First-principles data

According to PBEsol+SOC, FeCoS2 (P-4m2) has a theoretical bandgap energy of 0.0 eV.

At the r2SCAN level, GaAl3AsSb3 (R3m) (+3% [1-100] uniaxial strain, lateral dimensions fixed) shows an average nearest-neighbor distance of 2.606 angstrom, a distance from gallium to the closest atom in its first coordination shell of 2.655 angstrom and a distance from Ga to its farthest first-shell neighbor of 2.679 angstrom.

According to HSE06, monoclinic Cu2GeS3 (Cc) (+0.5% biaxial strain in the (010) plane) has a theoretical bandgap energy of 1.3 eV. When unstrained Cu2GeS3 (Cc) is measured, the band gap is 1.59 eV (exciton photoluminescence).

According to LDA, NiCu4 (I4/m) (using the PdCu4 cell parameters) has a near-Fermi-level density of states (DOS, window half-width ≈ 0.2 eV) of 0.434 states/eV per atom.

At the HISS level, Mo5PtAl2 (P-4m2) shows a theoretical bandgap energy of 0.0 eV.

At the PBEsol level, AgAuAl2O4 (P-6m2) shows a bulk modulus B of 182 GPa.

At the HSE06 level, YAu2Si2 (I4/mmm) shows a V/N of 18 A^3/atom.

At the revTPSS level, MgTlO6Br (P312) shows a V/N of 12 A^3/atom.

According to DD-r2SCANH, ScBiSbInO6 (R3) (at 2 GPa) has a theoretical E_g^dir of 4.940 eV.

According to r2SCAN, ZrHf2Ru (P4mm) (using the ZrTa2Ru cell parameters) has a ρ_ab (phonon-limited, 300 K) of 27.10 μΩ·cm, a phonon contribution to the c-axis resistivity at 300 K of 44.27 μΩ·cm, an EPC constant λ of 0.794 and an electronic MFP λ_e (T = 300 K) of 3.059 nm.

According to PBEsol, RuPt3 (Pmmm) (remark: doubtful) has an average electron speed at the Fermi level of 3.424 10⁵ m/s.

According to r2SCAN, CaTa2O6 (P-31m) has an electron band mass of 1.46 m0.

According to SevenNet-l3i5 (machine-learned potential), Ta4NbN5 (P-6m2) has a Hill-averaged shear modulus G_H of 195.1 GPa, an aggregate Young's modulus Y (VRH) of 489.2 GPa, a C11 of 559.0 GPa, a C12 of 234.6 GPa, a C13 of 150.3 GPa and a C33 of 810.5 GPa.

At the r2SCAN level, SnSi3 (R-3m) (+3% isotropic strain within the (0001) plane) shows a lattice strain Δd/d_0 of the (0001) planes of -1.148 %.

At the r2SCAN level, Sr6SnS8 (Fm-3m) (remark: without LO-TO splitting) shows a maximum zone-center phonon frequency (no LO-TO splitting) of 264 cm^-1.

According to r2SCAN, EuGe2-type barium disilicide (+0.75% isotropic strain within the (10-10) plane) has a lowest zone-center optical phonon frequency (negative if imaginary) of 135.2 cm^-1.